{"formula": "Pd5Zn2Cu", "sg": "I4/mmm", "case": "on the lattice of Pd5Au2Cu", "xc": "HSE06 hybrid DFT", "computed band gap [eV]": 0.00}
{"formula": "trigonal Sc2Te3", "sg": "P-3m1, #164", "xc": "r²SCANh", "computed band gap [eV]": 1.20}
{"formula": "cubic Cs2NaGaH6", "sg": "Fm-3m, #225", "xc": "DD-RSH-CAM", "computed band gap [eV]": 3.15}
{"formula": "orthorhombic CaPbHf2O6", "sg": "Imm2, #44", "case": "+1% equibiaxial strain in (100)", "xc": "B1WC", "computed band gap [eV]": 4.41}
{"formula": "rhombohedral ordered Mg0.25Zn0.75S0.5Se0.5", "sg": "R3m, #160", "xc": "r2SCAN meta-GGA", "computed band gap [eV]": 2.16}
{"formula": "Rh2O3(II)-type In2O3", "case": "under uniaxial strain of +1.5% in the [010] direction", "xc": "evGW0@PBEsol", "computed band gap [eV]": 1.83, "experimental value": "unstrained In2O3 (Ia-3): band gap = 2.93 eV (single crystal, photoelectron spectroscopy)"}
{"formula": "tetragonal Nb4N5", "sg": "I4/m, #87", "case": "ε = +1.5% along [100], all other strain components zero", "xc": "DFT (PBEsol)", "computed band gap [eV]": 0.00}
{"formula": "φ-AgIn2", "case": "pressurized to 1 GPa", "xc": "DFT (PBEsol)", "computed band gap [eV]": 0.00, "experimental value": "AgIn2 (C16, I4/mcm) at ambient pressure: band gap = 0 eV (a metal, no gap)"}
{"formula": "Na2MoBr6", "sg": "R-3", "case": "-3% uniaxial strain along [11-20]", "xc": "SOGGA", "computed band gap [eV]": 0.00}
{"formula": "tetragonal ordered Ca2Sb0.5As0.5", "sg": "P4/mmm, #123", "xc": "AM05", "computed band gap [eV]": 0.00}
{"formula": "Ca2HfZrSbP3", "sg": "Pm", "case": "-0.5% biaxial strain in the (001) plane", "xc": "r²SCAN+SOC", "computed band gap [eV]": 0.00}
{"formula": "InAl6N7", "sg": "R3m", "xc": "DFT (PBEsol)", "computed band gap [eV]": 1.36}
{"formula": "monoclinic RbKAuAs", "sg": "P2_1/m, #11", "case": "(010)-plane biaxial strain: -2.25%, cell clamped out of plane", "xc": "HSE06 hybrid DFT", "computed band gap [eV]": 1.58}
{"formula": "tetragonal Cu2ZnGeTe4", "sg": "I-42m, #121", "xc": "HSE06 hybrid DFT", "computed band gap [eV]": 0.49}
{"formula": "orthorhombic ordered In0.25Al0.75N", "sg": "Pmm2, #25", "xc": "HSE06 hybrid DFT", "computed band gap [eV]": 3.24}
{"formula": "tetragonal ordered Sn0.125Si0.875", "sg": "P-4m2, #115", "case": "(001)-plane biaxial strain: +2.4%, cell clamped out of plane", "xc": "vdW-DF-C09", "computed band gap [eV]": 0.23}
{"formula": "hexagonal CaBi", "sg": "P6_3/mmc, #194", "case": "-1.6% equibiaxial strain in (0001)", "xc": "HSE06 hybrid DFT", "computed band gap [eV]": 0.00}
{"formula": "rhombohedral ordered Cd0.25Zn0.75Se0.75Te0.25", "sg": "R3m, #160", "case": "constrained to the MgZn3Se3Te lattice", "xc": "DFT (PBEsol)", "computed band gap [eV]": 0.52}
{"formula": "tetragonal Ti5CuAl4", "sg": "P4/mmm, #123", "xc": "HSEsol", "computed band gap [eV]": 0.00}
{"formula": "monoclinic ordered Mg0.75Cd0.25O", "sg": "C2/m, #12", "xc": "HSE06 hybrid DFT", "computed band gap [eV]": 4.01}
{"formula": "LaCuAs", "sg": "P-6m2", "xc": "MS-B86bl", "computed band gap [eV]": 0.00}
{"formula": "trigonal ordered GaSe0.5S0.5", "sg": "P3m1, #156", "case": "under uniaxial strain of +1% in the [1-100] direction", "xc": "HSE06+D3(BJ)", "computed band gap [eV]": 1.91}
{"formula": "rhombohedral Ru2CoAl4", "sg": "R-3m, #166", "case": "under uniaxial strain of +2% in the [11-20] direction", "xc": "r²SCAN+SOC", "computed band gap [eV]": 0.00}
{"formula": "AlN", "case": "under uniaxial strain of -1% in the [0001] direction", "xc": "DD-r²SCANH", "computed band gap [eV]": 6.67, "experimental value": "unstrained AlN (wurtzite, P63mc): band gap = 6.2 eV (298 K)"}
{"formula": "BaSrCa2O8", "sg": "C2/m", "xc": "MS1", "computed band gap [eV]": 2.86}
{"formula": "trigonal SrFeIrSe6", "sg": "P312, #149", "xc": "HSE06 hybrid DFT", "computed band gap [eV]": 0.00}
{"formula": "ZrHfN2", "sg": "Pmma", "xc": "HSE06 hybrid DFT", "computed band gap [eV]": 0.00}
{"formula": "tetragonal Zr2MoRh", "sg": "P4/mmm, #123", "xc": "HSE06 hybrid DFT", "computed band gap [eV]": 0.00}
{"formula": "tetragonal ordered Mg0.5Zn0.5SnAs2", "sg": "I-4, #82", "case": "+1% equibiaxial strain in (100)", "xc": "LC-ωPBE", "computed band gap [eV]": 5.37}
{"formula": "monoclinic ordered CdSiAs0.5P1.5", "sg": "C2, #5", "xc": "DD-r²SCANH", "computed band gap [eV]": 2.00}
{"formula": "cubic KLuRuH6", "sg": "F-43m, #216", "xc": "HLE16", "computed band gap [eV]": 2.73}
{"formula": "rhombohedral HfW2Si2C5", "sg": "R3m, #160", "xc": "optB88-vdW", "computed band gap [eV]": 0.00}